{"formula": "tetragonal Ba3SiO5 (tribarium silicate)", "sg": "I4/mcm, #140", "xc": "DFT-r2SCAN", "theoretical band gap [eV]": 4.00}
{"formula": "triclinic C20H20F6O4PS12", "sg": "P-1, #2", "case": "at 3 GPa", "xc": "HSE06+D3(BJ)", "volume [Å³/atom]": 10.1, "measured": "C20H20F6O4PS12 (P-1) at ambient pressure: volume 12.20 Å³/atom (293 K, diffraction)"}
{"formula": "S4SeTa3Te", "case": "2D sheet", "xc": "DFT-r2SCAN", "remark": "doubtful", "density of states within about 0.2 eV of the Fermi level [states/eV per atom]": 0.574}
{"formula": "Pb3Cd2Se5", "sg": "R-3m", "case": "on the lattice of Pb3Cd2S5", "xc": "TM", "theoretical smallest direct gap [eV]": 0.611}
{"formula": "monoclinic ordered Rb0.5K0.5C", "sg": "Cc, #9", "xc": "PBEsol+D3", "remark": "doubtful: it includes the strain energy of another functional's geometry", "formation energy [eV/atom]": 0.38}
{"formula": "tetragonal NiTi2Zn5", "sg": "I4/mmm, #139", "case": "-1% biaxial strain in the (110) plane", "xc": "DFT-PBEsol", "volume [Å³/atom]": 13.5}
{"formula": "hexagonal Ni3PtSi2", "sg": "P-6m2, #187", "xc": "DFT-r2SCAN", "volume [Å³/atom]": 11.9}
{"formula": "monoclinic Ca6LiN3Na2S3", "sg": "C2/m, #12", "xc": "DFT-r2SCAN", "volume [Å³/atom]": 19.2}
{"formula": "monoclinic Au2IrLa4Rh3", "sg": "Cm, #8", "case": "+2.25% uniaxial strain along [100], other dimensions held", "xc": "DFT-HSE06", "density of states within about 0.2 eV of the Fermi level [states/eV per atom]": 0.416, "energy relative to the unstrained cell [meV/atom]": 4.226, "uniaxial stress, positive in tension [GPa]": 2.482}
{"formula": "Rh3PtAl4", "sg": "Pmmm", "xc": "LDA (VWN)", "density of states within about 0.2 eV of the Fermi level [states/eV per atom]": 0.263}
{"formula": "AgCu5", "sg": "P-3m1", "xc": "rev-vdW-DF2", "density of states within about 0.2 eV of the Fermi level [states/eV per atom]": 0.292}
{"formula": "rhombohedral Bi2LiO6Ru", "sg": "R3, #146", "xc": "AM05", "remark": "not the ground state", "magnetic moment [μB/atom]": 0.19}
{"formula": "rhombohedral Al4GaN2P3", "sg": "R3m, #160", "case": "-1.6% biaxial strain in the (10-10) plane", "xc": "DFT-HSE06", "theoretical band gap [eV]": 0.49}
{"formula": "orthorhombic Hg4MgSe7Zn2", "sg": "Imm2, #44", "xc": "DFT-PBEsol", "volume [Å³/atom]": 26.6}
{"formula": "monoclinic GeMn16Pb", "sg": "C2/m, #12", "xc": "DFT-HSE06", "theoretical band gap [eV]": 0.00}
{"formula": "SnPtSSe3", "sg": "P3m1", "xc": "DFT (LDA)", "remark": "doubtful: the gap is so narrow that the bands may be crossed or inverted", "theoretical band gap [eV]": 0.12}
{"formula": "tetragonal Pd2PtW", "sg": "I4/mmm, #139", "case": "+4.5% biaxial strain in the (001) plane", "xc": "MACE-MPA-0 (machine-learned potential)", "volume [Å³/atom]": 15.8}
{"formula": "rhombohedral B3Nb", "sg": "R-3m, #166", "xc": "PET-OMat-S (machine-learned potential)", "formation energy [eV/atom]": -0.40}
{"formula": "cubic AlCo8Ga4Mn3", "sg": "Pm-3m, #221", "xc": "DFT (LDA)", "remark": "doubtful: it includes the strain energy of another functional's geometry", "formation energy [eV/atom]": -0.28}
{"formula": "BiGeSbSe4", "case": "2D sheet", "xc": "GW (G0W0@r2SCAN)", "theoretical band gap [eV]": 0.58}
{"formula": "CsAg2Br3", "sg": "Cmcm", "xc": "DFT-PBEsol", "formation energy [eV/atom]": -0.92}
{"formula": "triclinic C12H11Cl3CoN6", "sg": "P-1, #2", "case": "at 2 GPa", "xc": "rVV10", "lowest optical phonon at the zone centre (negative if imaginary) [cm⁻¹]": 21.03}
{"formula": "orthorhombic CoFe14Mn", "sg": "Cmmm, #65", "case": "+0.5% uniaxial strain along [100]", "xc": "MEAM (force field)", "energy relative to the unstrained cell [meV/atom]": 0.116, "uniaxial stress, positive in tension [GPa]": 0.621}
{"formula": "orthorhombic GeO3Ti", "sg": "Amm2, #38", "xc": "MS2", "theoretical band gap [eV]": 1.93}
{"formula": "trigonal Mo2S2Se2Te2W", "sg": "P3m1, #156", "case": "P3m1 order with 8% unlike pairs", "xc": "rVV10", "formation energy [eV/atom]": -0.49}
{"formula": "hexagonal SbSeBr (antimony selenobromide)", "sg": "P63mc, #186", "xc": "PBEsol+D3", "volume [Å³/atom]": 28.5}
{"formula": "orthorhombic As2CsMg3PZn", "sg": "Pmm2, #25", "xc": "vdW-DF3-opt2", "hole mass (harmonic mean over directions) [m_e]": 0.390}
{"formula": "Nb2C", "sg": "P-3m1", "case": "+2% biaxial strain in the (11-20) plane, other dimensions held", "xc": "DFT-r2SCAN", "mean distance to the nearest neighbour [Å]": 2.210, "shortest distance from Nb to its first shell of neighbours [Å]": 2.210, "longest distance from Nb to its first shell of neighbours [Å]": 2.235}
{"formula": "brownmillerite Sr2In2O5", "sg": "Ima2", "case": "-0.8% biaxial strain in the (100) plane", "xc": "DFT-PBEsol", "energy relative to the unstrained cell [meV/atom]": 1.115, "mean in-plane stress, positive in tension [GPa]": -1.328}
{"formula": "tetragonal AlAuF5", "sg": "P4/n, #85", "xc": "r2SCAN+D3(BJ)-ATM+SOC", "remark": "doubtful: differences from other cells or methods may come from unequal k-meshes, smearings or other settings", "density of states within about 0.4 eV of the Fermi level [states/eV per atom]": 0.167}
{"formula": "rhombohedral CTe14", "sg": "R-3m, #166", "xc": "r2SCAN+D3(BJ)", "volume [Å³/atom]": 40.1}
{"formula": "monoclinic silver antimony sulfide", "sg": "C2/c, #15", "case": "+2.4% biaxial strain in the (100) plane, other dimensions held", "xc": "HSE06@PBE", "theoretical smallest direct gap [eV]": 2.398, "measured": "unstrained AgSbS2 (miargyrite, C2/c): band gap 1.7 eV"}